DFT results

HSE06 run on GaAl2As3 [No. 156], under biaxial strain of +2.4% in the (0001) plane finished: calculated bandgap energy = 1.43 eV
PBE run on Mn6SnBi [P-6m2], -3% biaxial strain in the (11-20) plane, other dimensions held (remark: doubtful) finished: DOS near EF (about ±0.2 eV) = 0.753 states/eV per atom, spin polarization near EF = 11.81 %
PET-OMat-S (machine-learned potential) run on MnFeCu3Ni3 [P-4m2] finished: atomic volume = 11.6 Å^3/atom
PBE run on WTa2 [No. 164] finished: atomic volume = 17.5 Å^3/atom
PBE run on zirconium germanate [No. 115] finished: conduction-band effective mass = 0.26 m_e
PBEsol run on HfZrSi2O8 [I-4m2], -4.5% biaxial strain in the (001) plane, other dimensions held finished: mean nearest-neighbour distance = 1.667 Å, minimum first-shell coordination distance d_min of Si = 1.598 Å, maximum distance from Si to its first-shell neighbors = 1.599 Å
PBE run on Ti3Se2O4 [No. 5], under biaxial strain of +3% in the (001) plane finished: cell parameter a = 6.093 Å, b lattice parameter = 11.74 Å, lattice constant c = 6.553 Å, ρ_calc = 2.599 g/cm3, mean nearest-neighbour distance = 1.950 Å, minimum first-shell coordination distance d_min of Se = 2.413 Å
PBEsol run on WRu2Al [No. 225] finished: DOS near EF (about ±0.2 eV) = 0.978 states/eV per atom, average vF = 2.589 10⁵ m/s
PBE run on NiCu [No. 65] finished: E_form = 0.06 eV per atom
r2SCAN run on HfRhGe [No. 189], at p = 6 GPa finished: cell parameter a = 6.505 Å, lattice constant c = 3.877 Å, ρ_calc = 12.41 g/cm3, mean nearest-neighbour distance = 2.579 Å, minimum first-shell coordination distance d_min of Ge = 2.493 Å, maximum distance from Ge to its first-shell neighbors = 2.767 Å; vs experiment: HfRhGe (P-62m) at ambient pressure: a = 6.591, c = 3.882 Å (X-ray powder diffraction)
PBE run on CoPd [P4/mmm] finished: net magnetization = 1.11 μ_B/atom; vs experiment: CoPd (Fm-3m): saturation moment per atom 1.16 μB (extrapolated to 0 K and infinite field, magnetic induction)
PBEsol run on trigonal tellurium [No. 154] finished: cell parameter a = 4.314 Å, lattice constant c = 5.961 Å, ρ_calc = 6.616 g/cm3, mean nearest-neighbour distance = 2.912 Å, closest interatomic contact involving tellurium = 2.912 Å; vs experiment: a = 4.457, c = 5.929 Å (hexagonal (A8), 293 K), density 6.24 g/cm³ (hexagonal (trigonal symmetry), 298 K)